Calculated properties

BaPd2PAs in P4mm by SCAN (remark: doubtful: it includes the strain energy of another functional's geometry) → formation energy -0.87 eV/atom
monoclinic HfO2 in P21/c, (001) surface, 5.2 Å film by DFT-r2SCAN → ionization potential 7.41 eV
Co3Pt2Ni3 in Pmmm, palladium incorporated on the nickel sublattice (Pd_Ni) (site 2 of 3), Pd doping level: 16.7% by DFT-PBEsol → density of states within about 0.4 eV of the Fermi level 1.218 states/eV per atom, spin polarisation near the Fermi level -59.69 %, net spin moment of the cell 16.67 μB, largest spin moment on one atom 1.879 μB
TaNb6C7 in R-3m, Bi substituting for Nb (site 1 of 3), 16.7% Bi by DFT-r2SCAN (remark: doubtful: the average over energy may be far from the value at the Fermi level itself, and can even change the other way) → density of states within about 0.4 eV of the Fermi level 0.331 states/eV per atom
SrAl4 in I4/mmm by DFT (LDA) → density of states within about 0.4 eV of the Fermi level 0.283 states/eV per atom
AlAsN2O in Cc, (010) facet, 5.8 Å thick film by HSE06@PBE → calculated smallest direct gap 3.232 eV
C49 TiSi2 in Cmcm, (001) facet, 7.1 Å thick film by rVV10 (remark: doubtful: it includes the strain energy of another functional's geometry) → surface energy 1.68 J/m2
HfTaNbC3 in Imm2, (010) facet, 4.5 Å thick film by DFT-PBEsol → density of states within about 0.2 eV of the Fermi level 0.387 states/eV per atom
alpha-Sn in Fd-3m, (111) facet, d_slab = 3.8 Å, hydrogen termination by DFT-PBE → calculated smallest direct gap 0.751 eV [experiment: bulk Sn (α, Fd-3m): band gap 0.0 eV (0 K)]
CaCdCl4 in C2/m by PBE+D3(BJ) → lattice constant a 11.78 Å, lattice constant b 3.978 Å, lattice constant c 6.854 Å, density 3.104 g/cm³, mean distance to the nearest neighbour 2.677 Å, β of the conventional cell 101.2 °
β-RuP4, (001) facet, 18.6 Å thick film by HSE06@PBE → calculated smallest direct gap 1.176 eV [experiment: bulk RuP4 (h, triclinic, P-1): band gap 0.64 eV (powder, 400 to 550 K, thermal gap, twice the resistivity activation energy, resistivity vs temperature)]
MgZn2O3 in P3m1, neutral oxygen vacancy defect (Vac_O) (site 4 of 6), supercell of 36 atoms by HSE06@PBE → calculated widest gap near the Fermi level 2.651 eV, calculated gap between filled and empty levels 2.651 eV [experiment: MgZn2O3 (alloy, P63mc): band gap 3.99 eV (film, optical transmission)]
Zn4SiGe3N8 in P1 by PBE+D3(BJ) (remark: doubtful: it includes the strain energy of another functional's geometry) → energy of mixing from ZnGeN2 and ZnSiN2 in the P21/c structure 4.451 meV/atom
Ni3Fe, (111) film, about 8 Å thick, with Co for the outermost Ni by DFT-PBE → calculated band gap 0.00 eV
ordered Ge0.375Si0.625 in P1, indium incorporated on the silicon sublattice (In_Si) (site 5 of 5), substituted fraction x = 1/20 by DFT-PBEsol → substitution energy 1.26 eV
Si6C5Ge in Cm, arsenic incorporated on the carbon sublattice (As_C) (site 3 of 5), substituted fraction x = 1/15 by DFT (LDA) (remark: doubtful: it includes the strain energy of another functional's geometry) → substitution energy 1.54 eV